First-principles data

Compound  Symmetry  Theory  Remark  HSE06 band gap [eV]  lab value
Ti5Cu13Se16  I-4  HSE06 hybrid DFT  -  1.81  -
Mn3Na5F12  P-1  HSE06 hybrid DFT  -  2.09  -
nickelic hydroxide  R3  HSE06 hybrid DFT  -  2.15  -
FeMnO3  Cc  HSE06 hybrid DFT  -  2.49  -
Fe3Ni3Se5S3  Cm  HSE06 hybrid DFT  -  0.00  -
N2O2CoF4  Cm  HSE06 hybrid DFT  -  2.94  -
Mn2SrP2F  I4/mmm  HSE06 hybrid DFT  -  0.22  -
Co2Sr2O5  Amm2  HSE06 hybrid DFT  -  2.61  -
Na2NiCoO4  P2/m  HSE06 hybrid DFT  -  1.57  -
OsSr2NaO6  P2_1/c  HSE06 hybrid DFT  -  1.10  -
cobalt(IV) oxide  Pbcn  HSE06 hybrid DFT  -  0.11  -
nickelous oxide  Fm-3m  HSE06 hybrid DFT  -  4.47  band gap 3.55 eV (dip-coated, fired at 400 C)
FeMoI4Cl  C2/m  HSE06 hybrid DFT  -  2.70  -
PaMnF6  Fm-3m  HSE06 hybrid DFT  -  3.49  -
MnKO2  Pmc2_1  HSE06 hybrid DFT  -  3.79  -
EuB2O3F2  P31m  HSE06 hybrid DFT  -  5.03  -
MnCoNd2O6  P2_1/m  HSE06 hybrid DFT  4f levels left out  0.00  -
EuZrB2O6  R-3  HSE06 hybrid DFT  -  2.65  -
CoSeO3·H2O  P-1  HSE06 hybrid DFT  -  4.91  -
VCr3Se2S4  Imm2  HSE06 hybrid DFT  -  0.96  -
Sr2FeO4  Cmce  HSE06 hybrid DFT  -  1.20  -
LiCrVTe3  R-3  HSE06 hybrid DFT  -  0.42  -
Co2SiO4  Fd-3m  HSE06 hybrid DFT  -  3.63  -
MnGeB2O6  R-3  HSE06 hybrid DFT  -  5.08  -
RhVAs  Pnma  HSE06 hybrid DFT  -  0.25  -
NaMnF4  C2/m  HSE06 hybrid DFT  -  4.11  -
europous chloride  Fm-3m  HSE06 hybrid DFT  -  3.60  -
indium sesquiselenide  R3m  HSE06 hybrid DFT  -  1.34  band gap 1.25 eV (alpha (3R), rhombohedral layered, 300 K, scanning tunnelling spectroscopy)
TcCr2O6  P4_2/mnm  HSE06 hybrid DFT  -  0.19  -
NaFeO2  Pna21  HSE06 hybrid DFT  -  4.66  -
V2O4H  Pm  HSE06 hybrid DFT  -  1.80  -
MnB2O4  C2/c  HSE06 hybrid DFT  -  5.88  -